Calculated properties

## columbite-type SnO2, -2.4% axial strain in the [001] direction
rigid-ion Morse (force field) results
cell volume per atom: 11.7 A^3/atom
experiment: unstrained SnO2 (P42/mnm): volume 11.91 Å³/atom (diffraction)

## ordered HfSi1.5Ge0.5 [Amm2]
GGA-PBEsol results
cell volume per atom: 16.3 A^3/atom

## Sc4PdPt2Ga intermetallic [R-3m], -1.5% axial strain in the [0001] direction
HSE results
cell volume per atom: 18.0 A^3/atom

## TiIrCu4 intermetallic [F-43m]
DFT-LDA results
cell volume per atom: 11.9 A^3/atom